With r²SCAN+rVV10, we obtain for stannite CdAg2GeSe4 (space group I-42m) an E_f of -0.3 eV atom⁻¹. Calculations on monoclinic NaSbS2 (space group C2/c) with HSEsol yield a volume per atom of 24 Å3/atom. In the lab, NaSbS2 (P-1) shows a volume of 23.95 Å³/atom (diffraction).